Simulation summary

formula  space group  case  experiment  functional  ΔHf [eV per atom]
CuHfF2  P4/mmm  -  -  r²SCAN  -2.20
rutile-type MnF2  -  -  formation enthalpy = -189 kcal/mol (single crystal, 298 K)  HSE06  -2.92
B1 Pt2 Ta1  P-1, triclinic  -  -  r²SCAN  -0.60
Ca2 O5 Pt2  P21/m, monoclinic  -  -  r²SCAN  -1.80
Ga2 Ni3 Sb4  P21/m, monoclinic  -  -  r2SCAN+rVV10  -0.23
Cr1 Ge3  Pmma, orthorhombic  -  -  r²SCAN  0.12
Fe1 O4 Zr1  Pc, monoclinic  -  -  r2SCAN+U  -2.25
WMnB4  R-3m  -  -  r²SCAN  -0.34
FeB-type HfB  -  treated as non-magnetic  HfB (phase not stated): formation enthalpy = -47 kcal/mol (298 K)  r²SCAN  -0.79
Ag1 Pb2 Te2 Tl1  P3m1, trigonal  -  -  r2SCAN+rVV10  -0.01
C1 N2 Si1  Pmn21, orthorhombic  -  -  r²SCAN  -0.04
Pb4 Pd4 V1 Zr3  P-43m, cubic  -  -  r²SCAN  -0.45
YIn4N5  P3m1  -  -  r²SCAN  -0.45
Ag1 Cu2 In3  P6/mmm, hexagonal  -  -  r²SCAN  -0.02
CuSiO3  Pbcm  -  -  r2SCAN+U  -2.16
Ag1 Ge1 Sn2 Ta2 Ti1 Zn1  Cm, monoclinic  -  -  r²SCAN  -0.12
As1 Cu3  C2/m, monoclinic  treated as non-magnetic  As1 Cu3 (phase not stated): formation enthalpy = -2.8 kcal/mol, or -0.0304 eV/atom (298 K)  r2SCAN+rVV10  0.03
Ta4Si  Fmmm  -  -  r²SCAN  -0.26
Sn1 Zn2 Zr2  P63/mmc, hexagonal  -  -  r²SCAN  -0.30
Zr3N4  Pnma  -  -  r²SCAN  -1.64
LiTi2WN5  Cm  no spin  -  r²SCAN  -1.15
α-GeTe  -  treated as non-magnetic  GeTe (R3m): formation enthalpy = -49.5 kJ/mol (powder, 298 K)  r2SCAN+rVV10  -0.04
Ba4CuO4  Cmcm  -  -  r²SCAN  -2.40
MoB2O6  Pmn21  -  -  r²SCAN  -2.30
Mn1 N5 Y4  C2/m, monoclinic  -  -  r²SCAN  -1.68
D019 Fe3Ga  -  -  -  r²SCAN  -0.09
Bi2 O3  Pmn21, orthorhombic  -  Bi2 O3 (P21/c): formation enthalpy = -573.9 kJ/mol  r²SCAN  -1.23
Cs5BaMg6Mn6Bi12  Pmm2  -  -  r²SCAN  -0.42
GdTiO3  Cmcm  -  -  r2SCAN+U  -3.53
MgMn2Te3  P63/mcm  -  -  r2SCAN+rVV10  -0.69
H3 Li1 Mg1  Pmma, orthorhombic  -  -  r²SCAN  -0.32
Ca3 In1 P4 Ru1  Cmc21, orthorhombic  -  -  r²SCAN  -1.00